DFT results

compound & symmetry & case & functional & remark & result & experiment \\
\hline
Cu$_2$HgSiS$_4$ & Pmn2$_1$, orthorhombic & Ge dopant on a Hg site, 1 in 4 & PBEsol & - & calculated maximum bandgap in the neighbourhood of the Fermi energy 0.750 eV; calculated energy gap between occupied and unoccupied states 0.750 eV & - \\
Ti2RuB2 & P4/mbm & - & r2SCAN+rVV10 & - & volume 10.8 Å3/atom & - \\
(1 1 0) HfAuIn surface & I4/mmm, tetragonal & 4.8 Å film & PBEsol & - & specific surface energy 1.26 J m⁻² & - \\
Sc$_2$ZnAl & P4/mmm, tetragonal & Y dopant on a Sc site, 6.25% Y & r2SCAN & - & near-Fermi-level density of states (DOS, window half-width ≈ 0.4 eV) 0.565 states/eV per atom & - \\
La4PSe3 & I4/mmm & - & HSE06 & - & ΔH$_f$ -2.15 eV/atom & - \\
(1 0 1) scheelite zirconium germanate surface & - & 4.4 Å film & HSE06 & - & calculated E$_g$ 5.02 eV & - \\
PdIrTe$_3$ & Cmc2$_1$, orthorhombic & - & r2SCAN & - & calculated E$_g$ 0.00 eV & - \\
K$_2$HF & P4/mmm, tetragonal & Ba dopant on a K site (next to 4 F and 2 H), 1 in 16 & r2SCAN & doubtful: the moment doesn't fit the electron count, so bands are partly filled on this k-mesh & total spin moment per cell 0.737 μB; max. atomic spin moment m$_s$ 0.099 μB & - \\
chalcopyrite CuBS$_2$ & - & Al dopant on a B site, 1 in 10 & r2SCAN0 & - & calculated maximum bandgap in the neighbourhood of the Fermi energy 3.729 eV; calculated energy gap between occupied and unoccupied states 3.729 eV & CuBS2 (I-42d): optical gap = 3.61 eV (at an unstated temperature, by diffuse reflectance, on a powder) \\
RuIr2Co & I-4m2 & - & PBEsol & - & ΔH$_f$ 0.03 eV/atom & - \\
(1 1 0) Sr$_4$Mg$_3$Al surface & P4/mmm, tetragonal & 14.3 Å film & r2SCAN & - & nearest-neighbor distance averaged over all atoms 3.464 Å; vertical distance between the film's topmost and bottommost nuclei 11.78 Å; minimum interatomic distance 3.365 Å & - \\
GeO2 & I-4 & - & PBEsol & - & calculated maximum bandgap in the neighbourhood of the Fermi energy 3.695 eV; calculated energy gap between occupied and unoccupied states 3.695 eV & GeO2 (rutile, P42/mnm): band gap = 4.68 eV (10 K, optical absorption) \\